DFT results

BaIr2As2 (space group I4/mmm); DFT-r2SCAN; rigidity modulus 47 GPa; Young modulus 120 GPa
tetragonal AgBa2O4 (space group I4/mmm, #139); r2SCANh; ρ 6.61 g/cm^3; energy above the convex hull of competing phases 83 meV atom⁻¹
orthorhombic Au10CaK(001) surface (space group Pmmm, #47), another cut; DFT-r2SCAN; E_surf 0.74 J/m2
chalcopyrite ZnGeAs2 (space group I-42d), temperature: 300; DFT-HSE06; κL along the highest-κL direction (BTE, HSE06, 300 K) 20.01 W m-1 K-1; Tr(κL)/3 of the isotope-pure crystal at 300 K from the phonon Boltzmann equation with HSE06 19.90 W m-1 K-1; relative contribution of four-phonon processes to the scattering of heat-carrying modes at 300 K, from the Boltzmann transport equation with HSE06 8.3 %; cutoff MFP giving half of the total lattice thermal conductivity at 300 K by the BTE with the HSE06 hybrid functional 232.1 nm; a-axis lattice thermal conductivity at 300 K (BTE, HSE06) 19.02 W m-1 K-1; lattice contribution to the thermal conductivity along b at 300 K (Boltzmann transport, HSE06 hybrid functional) 19.02 W m-1 K-1; vs experiment: thermal conductivity = 11 W/(m K) (300 K)
cubic TaZn3 (space group Pm-3m, #221); r2SCAN+rVV10; cell volume per atom 14.5 Å³/atom
Al2(CN2)3 (space group R-3c); DFT-r2SCAN; aa component of the lattice thermal conductivity tensor at 300 K (BTE with r2SCAN force constants) 12.59 W m-1 K-1; b-axis lattice thermal conductivity at 300 K from the Boltzmann transport equation with r2SCAN 12.59 W m-1 K-1; c-axis lattice thermal conductivity at 300 K from the Boltzmann transport equation with r2SCAN 18.84 W m-1 K-1; r2SCAN BTE mean free path Λ50 at 50% thermal conductivity accumulation at 300 K 28.8 nm; isotopically pure average lattice thermal conductivity at 300 K (r2SCAN, BTE) 14.69 W m-1 K-1; r2SCAN BTE 4ph share of heat-carrying phonon scattering at T = 300 K 14.8 %
tetragonal DyMg6Yb (space group P4/mmm, #123); r2SCAN, quasi-harmonic to first order; average linear CTE at 300 K (r2SCAN) 19.3 ppm/°C; thermodynamic Gruneisen parameter γth at T = 300 K from the r2SCAN meta-GGA 1.37; r2SCAN thermal pressure coefficient at 300 K 2.20 MPa/K
L12 ZrIr3 (space group Pm-3m), (110) surface; r2SCAN+rVV10; electron work function 4.48 eV
orthorhombic Au2LiTl(101) surface (space group Pmma, #51); DFT-r2SCAN (remark: perhaps lowered by a distortion); E_surf 0.42 J/m2
cubic MgN4Ti3 (space group Pm-3m, #221); DFT-r2SCAN; smallest eigenvalue of the plasma frequency tensor 5.62 eV; ratio of the second-largest to the largest principal plasma energy 1; flat-surface solar absorptance 48 %; visible light transmittance of a film 200 nm thick 4 %; Q_LSP (−ε′/ε″) at 555 nm 0.00; optical reflectivity at a wavelength of 555 nm 19 %
cubic Ag3As6Ge5 (space group I-43m, #217); Meep, on r2SCAN with the gap of HSE06; wire-grid polarisation extinction ratio for 365 nm light 45.3 dB; transmittance of the wire-grid polariser at a wavelength of 365 nm 61 %
orthorhombic AlGe3O8 (space group Immm, #71); DFT-r2SCAN; min. optical phonon freq. (Γ point) 175 cm-1; ω_max(Γ) without LO-TO splitting 813 cm-1
Cs2GaSb2 (space group Pnma); a photodiode's simulation (drift-diffusion, with HSE06's gap and AMSET on r2SCAN's bands); photodetector bandwidth 0.81 GHz; bandwidth-efficiency product 0.81 GHz; photodiode saturation current density 39.5 A/cm²; QE at 670 nm 100 %
monoclinic CrLiMgO8P2 (space group Cm, #8); r2SCAN+U; bulk modulus B 119 GPa
monoclinic MgSb4Zn3 (space group P2_1, #4); DFT-r2SCAN; bulk modulus B 50 GPa
monoclinic HfN4TiZn2(011) surface (space group Pc, #7); DFT-r2SCAN (remark: may be polar); E_surf 1.82 J/m2
orthorhombic BeCs2SnTe4 (space group Fddd, #70), temperature: 300; r2SCAN+rVV10; c-axis lattice thermal conductivity at 300 K from the Boltzmann transport equation with r2SCAN 0.22 W m-1 K-1
hexagonal Cu3Hg (space group P6_3/mmc, #194); DFT-r2SCAN; formation energy per atom 0.11 eV per atom
monoclinic Cd9Na6O18Sn2Ti (space group C2, #5); DFT-r2SCAN; net magnetic moment μ 0.00 μ_B/atom
trigonal BaP4Y5 (space group P-3m1, #164); r2SCAN+rVV10; net magnetic moment μ 0.00 μ_B/atom
orthorhombic Bi2CsRb (space group P2_12_12_1, #19); DFT-HSE06; computed direct band gap 0.65 eV; computed band gap with SOC 0.36 eV
Ag2Pb2Te3 (space group R-3m); r2SCAN+rVV10; net magnetic moment μ 0.00 μ_B/atom
zircon (O4SiZr); DFT-HSE06; computed electronic band gap 6.45 eV; vs experiment: band gap = 6.5 eV (body-centred tetragonal, approximate)
monoclinic SeSn2Te (space group P2_1/c, #14); DFT-HSE06; computed electronic band gap 0.86 eV